Compound	Symmetry	Theory	Result	measured
BaPd<sub>3</sub>Au<sub>9</sub>	C2/m	r²SCAN	real dielectric function ε<sub>1</sub>(633 nm) -3.7; dielectric loss factor ε″ at 633 nm wavelength 15	-
Ca<sub>4</sub>AuInPb<sub>2</sub>	R-3m	r²SCAN	number of electrons in occupied 6s states per Pb atom 1.8; normalized first moment of the occupied Pb 6s projected density of states about E<sub>F</sub> -8.84 eV; number of electrons in occupied 6p states per Pb atom 3.8; normalized first moment of the occupied Pb 6p projected density of states about E<sub>F</sub> -1.87 eV	-
tetragonal NaPu(SO4)2	I-4, No. 82	r²SCAN	in-plane (ab) electron effective mass 48 mₑ; conduction-band effective mass along c 27 mₑ	-
Co<sub>2</sub>Ni<sub>5</sub>Pd	Pbam	HSE	computed band gap 0.00 eV	-
HfNbCr4	F-43m	r²SCAN	formation energy 0.10 eV atom⁻¹	-
Ba<sub>5</sub>Ge<sub>2</sub>Si	I4/mcm	r²SCAN	bare plasma frequency ω<sub>pl</sub> 1.33 eV; r.m.s. Fermi speed 2.74 ×10⁵ m/s; bulk resistivity × electron mean free path 89.0 ×10⁻¹⁶ Ω m²; minimum plasma frequency 0.84 eV; largest principal value of ω<sub>p</sub> 1.52 eV; ρλ product along the best axis 71.2 ×10⁻¹⁶ Ω m²	-
CsYbGaTe<sub>3</sub>	Cmcm	r2SCAN+rVV10	volume 36.8 Å³ per atom	-
CaCu<sub>3</sub>V<sub>4</sub>O<sub>12</sub>	R-3	r2SCAN+U	volume 9.7 Å³ per atom	CaCu3V4O12 (Im-3): volume 9.66 Å³/atom (diffraction)
NaSrMnBr5	C2/c	r2SCAN+U+rVV10	computed direct band gap 4.25 eV	-
Hf<sub>2</sub>ZrNb	P4/mmm	r²SCAN	average QTAIM charge of Hf 0.22 e; average QTAIM charge of Zr 0.35 e; average QTAIM charge of Nb -0.79 e	-
BaGaSi	P-6m2	r²SCAN	energy width ΔE of the hyperbolic window 0.20 eV; ⟨ε<sub>2</sub>^inter⟩ (800–2500 nm) 7.7	-
KBa<sub>4</sub>Sb<sub>3</sub>O	I4/mcm	r2SCAN+rVV10	shear modulus G 19.2 GPa; elastic modulus 47.3 GPa; Poisson ratio 0.23; density ρ 4.98 g/cm³; bulk modulus 29.3 GPa; A<sub>U</sub> 0.07	-
monoclinic CaMnP4O12	C2/c, No. 15	r2SCAN+U	net spin moment 0.00 μ_B/atom	-
Y<sub>4</sub>GeAs<sub>2</sub>S	P2/m	r²SCAN	⟨ε<sub>2</sub>^inter⟩ (800–2500 nm) 14	-
triclinic Mn2FeSnO6	P1, No. 1	r2SCAN+U	incompressibility 180 GPa	-
Ag3Ni3TeO8	C2/m	HSE	maximum magnitude of the atomic-sphere moment μ(Ni) 1.71 Bohr magnetons; maximum magnitude of the atomic-sphere moment μ(O) 0.18 Bohr magnetons	-